First-principles data

[DFT-HSE06] tetragonal HgIn2SnP4 in I-42m: E_f = -0.18 eV per atom
[DFT-r2SCAN] orthorhombic vanadium disilicide (VSi2) in Fddd: E_f = -0.44 eV per atom; vs experimental value: VSi2 (P6422): formation enthalpy = -112 kJ/mol, or -0.388 eV per atom (give or take 0.021, by high-temperature calorimetry)
[DFT-r2SCAN] cubic Li3MgHf12N16 in Im-3m: E_f = -1.81 eV per atom
[DFT-r2SCAN] Na2TlW2Mo2O12 in P-4m2: E_f = -2.10 eV per atom
[DFT-r2SCAN] rhombohedral sodium trioxovanadate(V) (NaVO3) in R3c: E_f = -2.44 eV per atom; vs experimental value: NaVO3 (C2/c): formation enthalpy = -1147.7 kJ/mol (298 K)
[DFT-r2SCAN] BaIr2Si2 in P21/c: E_f = -0.96 eV per atom
[DFT-PBEsol] orthorhombic YZrRh in Pnma: E_f = -0.62 eV per atom
[DFT-r2SCAN] Ti2CoCuSn2 in P-4m2: E_f = -0.36 eV per atom
[DFT-r2SCAN] MgMoO4 in R-3c: E_f = -2.48 eV per atom; vs experimental value: MgMoO4 (monoclinic, C2/m): formation enthalpy = -1400.4 kJ/mol (298 K)
[DFT-r2SCAN] tetragonal Sc3TiRh4AsTe3 in P-42m: E_f = -1.11 eV per atom
[DFT-HSE06] trigonal SiBCP in P3m1: E_f = -0.25 eV per atom
[DFT-r2SCAN] monoclinic K6AlO3 in C2/m: E_f = -1.45 eV per atom
[r2SCAN+U] Mg6MnO8 in Fm-3m: E_f = -2.85 eV per atom
[r2SCAN+rVV10] orthorhombic RbCeCuSe3 in Cmcm: E_f = -1.47 eV per atom
[DFT-r2SCAN] orthorhombic Ti2ReSi6 in C222: E_f = -0.47 eV per atom
[DFT-r2SCAN] tetragonal CsZn2P2 in I4/mmm: E_f = -0.40 eV per atom
[DFT-r2SCAN] rhombohedral LuScPdB3C3Bi in R3: E_f = -0.47 eV per atom
[DFT-r2SCAN] orthorhombic BaAu2SnTe4 in C2221: E_f = -0.67 eV per atom
[DFT-r2SCAN] Tl12CuIn13Se26 in R3: E_f = -0.63 eV per atom
[DFT-r2SCAN] PbPt6O8 in Pm-3: E_f = -0.60 eV per atom
[DFT-r2SCAN] tetragonal ScZr2N3 in I4/mmm: E_f = -2.05 eV per atom
[rev-vdW-DF2] tetragonal AgBr2 in P4/nmm: E_f = -0.12 eV per atom
[DFT-r2SCAN] hexagonal Mg2SnN in P63/mmc: E_f = -0.57 eV per atom
[OFR2] tetragonal MoZnGa2 in I4/mmm: E_f = -0.14 eV per atom